Tl2CdSnTe4 (I-42m) by hybrid DFT (HSE06) => calculated smallest direct gap 0.561 eV
SrGa2O4 (Pnma), on the lattice of SrAl2O4 by rMS-RPBEl => calculated smallest direct gap 4.127 eV
BaMgSbF (P4/nmm) by hybrid DFT (HSE06) => calculated smallest direct gap 1.774 eV
Sr2HfO4 (Pbam), +3% biaxial strain in the (001) plane by WC => calculated smallest direct gap 3.394 eV
Y2Se3 (C2/c) by evGW0@r²SCAN => calculated smallest direct gap 2.549 eV
ZrSn3S5Se3 (R3m) by HSE12s => calculated smallest direct gap 1.075 eV
In2Si2S3O3 (P1), -1% uniaxial strain along [001] by DFT (r2SCAN) => calculated smallest direct gap 2.168 eV
MoSeTe (Pm) by LAK => calculated smallest direct gap 1.313 eV
TlGaSSe (C2/m) by DD-r²SCANH => calculated smallest direct gap 1.475 eV
CF5NS2 (P-1), at 3 GPa by HSE06+D3(BJ) => calculated smallest direct gap 4.554 eV
LiTl2AlCl6 (Fm-3m) by DFT (r2SCAN) => calculated smallest direct gap 4.716 eV
YGaN2 (P-4m2), +0.5% uniaxial strain along [100] by hybrid DFT (HSE06) => calculated smallest direct gap 2.890 eV
Al3NAs2 (I-4m2), -0.75% uniaxial strain along [110] by hybrid DFT (HSE06) => calculated smallest direct gap 0.925 eV
MgSc2Se4 (R-3m) by r²SCAN+rVV10 => calculated smallest direct gap 2.188 eV [experiment: MgSc2Se4 (Fd-3m): band gap 2.3 eV (powder, optical absorption)]
Tl2ZrBr5I (I4mm) by WC => calculated smallest direct gap 2.323 eV
SrInAlTe4 (P4/nbm) by DFT (r2SCAN) => calculated smallest direct gap 1.426 eV